Simulation summary

| Compound | Symmetry | Case | Method | Remark | Result | measured |
|---|---|---|---|---|---|---|
| MgGeO₃ | C2/m | - | DFT-r2SCAN | - | density 4.442 g/cm^3; average nearest-neighbour interatomic distance 1.798 Å; a-axis lattice constant 12.63 Å; lattice parameter b 3.028 Å; c lattice constant 5.790 Å; conventional-cell β 101.9 degrees | MgGeO3 (ilmenite, R-3): density = 4.97 g/cm³ |
| CaEu₅Zn₄Ga₂ | I4/mmm | - | PET-OMat-S (machine-learned potential) | - | isotropic aggregate VS 1.923 km s⁻¹; θD from elastic constants 213.0 K | - |
| Ba₂CoGe | Cm | - | DFT-HSE06 | - | electronic DOS in a window of about ±0.4 eV centered on the Fermi energy 0.419 states/eV per atom; degree of spin polarisation around EF 6.19 % | - |
| Ru₂CuNi | P4mm | - | DFT-HSE06 | doubtful: it includes the strain energy of another functional's geometry | enthalpy of formation 0.25 eV/atom | - |
| In2Ga4As3NSb2 | P1 | - | DFT-r2SCAN | - | cell volume per atom 24.0 Å³ per atom | - |
| GaB₂P₃ | P3m1 | -0.8% biaxial strain in the (0001) plane | DFT-PBEsol | - | cell volume per atom 14.0 Å³ per atom | - |
| SrCaSi | P4₂/mmc | - | DFT (LDA) | - | frequency of the lowest Γ-point optical mode (negative values denote imaginary frequencies) 42.31 cm⁻¹ | - |
| ε-ZrH₂ | - | - | OFR2 | - | cell volume per atom 9.0 Å³ per atom | volume = 9.25 Å³/atom (diffraction) |
| Li₂BaGeSe₂S₂ | Fmm2 | - | DFT-HSE06 | - | density 3.838 g/cm^3; average nearest-neighbour interatomic distance 2.470 Å; a-axis lattice constant 9.482 Å; lattice parameter b 9.802 Å; c lattice constant 8.303 Å; average nearest-neighbor distance at the 8-coordinate Ba site 3.313 Å | - |
| PbSnSSe | R3m | +0.8% biaxial strain in the (0001) plane | DFT-r2SCAN | - | frequency of the lowest Γ-point optical mode (negative values denote imaginary frequencies) -52.70 cm⁻¹ | - |
| BaCaF₂Br₂ | P4mm | - | PET-MAD-S 1.6 (machine-learned potential) | without LO-TO splitting | highest phonon wavenumber at q = 0 (without LO–TO splitting) 292 cm⁻¹ | - |
| AlInWO₆ | P312 | - | SevenNet-0+D3(BJ) (machine-learned potential) | - | cell volume per atom 10.8 Å³ per atom | - |
| AuPbAs | P3m1 | - | PET-OMAD-S (machine-learned potential) | - | cell volume per atom 23.9 Å³ per atom | - |
| AgAl₆ | C2/m | - | DFT-HSE06 | without LO-TO splitting | highest phonon wavenumber at q = 0 (without LO–TO splitting) 319 cm⁻¹ | - |
| AcY₂Tl₃Te₆ | C2/m | - | DFT-PBEsol | - | cell volume per atom 34.7 Å³ per atom | - |
| Zr₃S₄Te₂ | P3m1 | -1% biaxial strain in the (0001) plane | MVS | - | electronic DOS in a window of about ±0.2 eV centered on the Fermi energy 0.182 states/eV per atom | - |